Simulation summary

PBEsol predicts that rhombohedral BiSc2LaO6 (R3, #146) has a calculated largest Eg near the Fermi energy of 2.967 eV and a calculated E_LUMO − E_HOMO of 2.967 eV.

LDA gives N at the O position (N_O) (next to 1 Ir) in tetragonal IrBa2O4 (I4/mmm, #139) (sublattice concentration 1/20) an a of 3.945 Å, a c-axis lattice parameter of 13.11 Å, a mean shortest interatomic distance from the doping site of 1.881 Å and a lattice volume change on a per-atom basis of 0.348 %.

PBE predicts that a zincblende indium monobismuthide(110) slab (film thickness 4.8 Å) has an E_surf of 0.22 J m⁻².

PET-OMat-S (machine-learned potential) gives a trigonal Al2GaP3(11-20) slab (P3m1, #156) (film thickness 3.9 Å) an E_surf of 0.67 J m⁻².

PBEsol gives a monoclinic Ir2SbAsS2(001) slab (P21, #4) (film thickness 5.9 Å) an average nearest-neighbour interatomic distance of 2.351 Å, a geometric slab thickness excluding atomic radii of 4.606 Å and a minimum interatomic distance of 2.280 Å.

PBE predicts that a monoclinic GaCuSeTe(010) slab (Cc, #9) (film thickness 12.5 Å) has an E_surf of 0.29 J m⁻².

PBE+D3(BJ) gives Sn3ZnO4 (Pmm2) an a of 3.812 Å, a cell parameter along the b axis of 7.771 Å and a c-axis lattice parameter of 4.703 Å.

Experiment gives HfO2 (phase not stated) an electron affinity of 2.5 eV. vdW-DF-cx predicts that a t-hafnium(IV) oxide(100) slab (film thickness 5.3 Å) has an electron affinity of 1.91 eV.

SevenNet-l3i5 (machine-learned potential) predicts that Cu at the Zn position (Cu_Zn) in tetragonal ZnNaAs (P4/nmm, #129) (sublattice concentration 1/8) has an energy of substitution of 0.41 eV.

PBEsol predicts that a neutral Zr vacancy in D023 ZrAl3 (I4/mmm) (32-atom cell) has an average nearest-neighbor outward relaxation at the defect site of -0.053 Å and a largest host-atom relaxation distance of 0.130 Å.

Experiment gives the (110) surface of GaSb (F-43m) an ionisation energy of 4.91 eV ((110) face). LDA predicts that a (110)-oriented surface of GaSb (gallium(III) antimonide) (film thickness 8.6 Å) has an ionization energy of 4.70 eV.

PBE predicts that La3LuO6 (Cm) (remark: doubtful: it includes the strain energy of another functional's geometry) has a formation energy from the elements of -3.33 eV per atom.

PBE predicts that trigonal Al2SrSi2 (P-3m1, #164) has an electronic density of states near the Fermi level (within about 0.2 eV) of 0.134 states/eV per atom.

PBEsol predicts that a neutral Fe-on-Ga antisite (Fe_Ga) in cubic GaCoFeMn (F-43m, #216) (32 atoms/cell) (remark: doubtful) has an average nearest-neighbor outward relaxation at the defect site of -0.061 Å and a largest host-atom relaxation distance of 0.109 Å.

PBE gives a rhombohedral TaZrC2(11-20) slab (R-3m, #166) (film thickness 4.8 Å) (remark: doubtful: it includes the strain energy of another functional's geometry) an E_surf of 3.48 J m⁻².

PBE gives In at the Sn position (In_Sn) in rhombohedral AgSnSe2 (silver tin diselenide) (R-3m, #166) (sublattice concentration 1/7) an a of 4.059 Å, a c-axis lattice parameter of 19.77 Å, a ⟨d⟩ from the doped site to its 6 NNs of 2.847 Å and a lattice volume change on a per-atom basis of -0.435 %.